| formula | space group | case | theory | remark | result | experiment |
|---|---|---|---|---|---|---|
| Co2Ni3Cu | P-3m1 | - | DFT (PBEsol) | - | enthalpy of formation 0.05 eV atom⁻¹ | - |
| Ag3NO3Se | R3c | Ca_Ag center, 1 out of 12 | HSE06 hybrid DFT | - | computed largest spacing between adjacent energy levels near the Fermi level 1.323 eV; computed energy of the lowest unoccupied state relative to the highest occupied state 0.000 eV | - |
| WNi2 | P6/mmm | neutral V_W center, 36-atom supercell | r2SCAN meta-GGA | - | density of states within about 0.4 eV of the Fermi energy 1.070 states/eV per atom | - |
| BeCdSe2 | Pna21 | (100) surface, 6.7 Å film | r2SCAN meta-GGA | - | specific surface energy 0.37 J/m^2 | - |
| SrNb2O6 | P-31m | - | MACE-MPA-0 (machine-learned potential) | - | enthalpy of formation -2.94 eV atom⁻¹ | - |
| Be2SSe | I-42d | As substituting for S, 1 in 8 | r2SCAN+rVV10 | doubtful | net μ_spin per cell 0.333 μB; largest on-site spin moment 0.100 μB | - |
| ordered TiPdNiIn0.5Al0.5 | P-4m2 | Li_Pd center, 1 out of 8 | MACE-MPA-0 (machine-learned potential) | - | substitutional energy 1.11 eV | - |
| Ba2Au2SnAs | P-6m2 | - | MACE-MPA-0 (machine-learned potential) | - | enthalpy of formation -0.80 eV atom⁻¹ | - |
| NiTi martensite(001) surface | - | 18.6-Å-thick slab | rMS-RPBEl | doubtful: it includes the strain energy of another functional's geometry | specific surface energy 1.82 J/m^2 | - |
| Co2CuSn4 | R-3m | - | r2SCAN+rVV10 | - | density of states within about 0.2 eV of the Fermi energy 0.505 states/eV per atom | - |
| ordered ZrMoSi0.75Ge0.25 | Pm | - | DFT (PBEsol) | - | density of states within about 0.4 eV of the Fermi energy 0.475 states/eV per atom; G_Hill 103.4 GPa; polycrystalline Young's modulus (Hill) 262.3 GPa; maximum phonon frequency at Γ (simulation cell) 403.3 cm-1; mixing energy relative to ZrMoSi and ZrMoGe in the Pnma structure -0.644 meV per atom; Poisson's ratio (Voigt–Reuss–Hill average) 0.269 | - |
| Rb2SrSn2Se4(010) surface | C2/m | 8.4-Å-thick slab | DFT-LDA | - | computed energy band gap 1.16 eV | - |
| ScGa3Al2P6 | C222 | - | PET-OMAD-S (machine-learned potential) | - | bulk modulus K 78 GPa | - |
| V3Cr2 | I4/mmm | Fe_Cr center, 1 out of 10 | DFT (PBEsol) | - | density of states within about 0.4 eV of the Fermi energy 1.055 states/eV per atom | - |
| HfTiMoNi(110) surface | P4mm | 9.0-Å-thick slab | HISS+SOC | - | density of states within about 0.2 eV of the Fermi energy 0.587 states/eV per atom | - |
| Y2AgSn | P4/mmm | Cu_Ag center, 1 out of 8 | r2SCAN meta-GGA | - | substitutional energy 0.16 eV | - |
| Mo2VSe5Te | Cm | two-dimensional (2D) nanosheet, 2 ML | HSE06+D3(BJ) | - | largest on-site spin moment 1.244 μB | - |
| Ti2CoNi2Si4 | P3m1 | (11-20) surface, 5.8 Å film | r2SCAN meta-GGA | - | mean nearest-neighbor separation 2.290 Å; distance between the top and bottom atomic planes of the slab 3.985 Å; shortest interatomic distance 2.222 Å | - |
| ordered Ge2.5Si2.5C | P1 | - | vdW-DF | - | density of states within about 0.4 eV of the Fermi energy 0.115 states/eV per atom | - |
| SnI2O6F2 | P2_1 | - | r2SCAN+D3(BJ) | - | cell length a 5.435 Å; b 9.927 Å; cell parameter along the c axis 6.179 Å | a = 5.436, b = 9.91, c = 6.281 Å (293 K, X-ray diffraction, on the paper's own axes) |
| ordered Sn1.5Si0.5Se3O | C222 | - | HSE06 hybrid DFT | doubtful | computed energy band gap 0.40 eV | - |
| stishovite (SiO2) | P4_2/mnm | (100) surface, 6.3-Å-thick slab | r2SCAN meta-GGA | - | valence band maximum below the vacuum level 9.15 eV | SiO2 (amorphous): ionisation energy 9.4 eV |
| Zn2Ge3O8(100) surface | C2/m | 4.8-Å-thick slab | r2SCAN meta-GGA | - | specific surface energy 0.63 J/m^2 | - |
| LiVO2 | I41/amd | neutral O interstitial, 32-atom cell, from the pure elements | BEEF-vdW | doubtful: it includes the strain energy of another functional's geometry | energy of formation 1.81 eV | - |
| MgCo5Ga4(101) surface | P4/mmm | 11.2-Å-thick slab | DFT (PBEsol) | - | magnetic moment 0.16 Bohr magnetons per atom | - |
| Pt5Zn4Ga(101) surface | P4/mmm | 11.2-Å-thick slab | r2SCAN meta-GGA | - | density of states within about 0.2 eV of the Fermi energy 0.300 states/eV per atom | - |
| BaSnS3 | C2/m | - | MACE-MPA-0 (machine-learned potential) | - | volume per atom 29.7 A^3/atom | - |
| Pt7Cu | Fm-3m | In_Cu center, 1 out of 4 | WC | - | density of states within about 0.4 eV of the Fermi energy 1.100 states/eV per atom | - |
| Rb2ScAgF6 | I4/mmm | O substituting for F, 1 in 18 | r2SCAN meta-GGA | - | computed largest spacing between adjacent energy levels near the Fermi level 3.421 eV; computed energy of the lowest unoccupied state relative to the highest occupied state 0.000 eV | - |
| Y2ScGaC2O2 | P2/m | - | SevenNet-0 (machine-learned potential) | - | polycrystalline shear wave velocity 3.404 km s⁻¹; θD^el 459.1 K | - |
| V2W3N5 | Cm | neutral Vac_N center (site 4 of 5), 30-atom supercell | HSE06 hybrid DFT | - | density of states within about 0.4 eV of the Fermi energy 0.279 states/eV per atom | - |
| Ta3NbMoS10 | R3m | - | mBEEF | - | density of states within about 0.4 eV of the Fermi energy 0.521 states/eV per atom | - |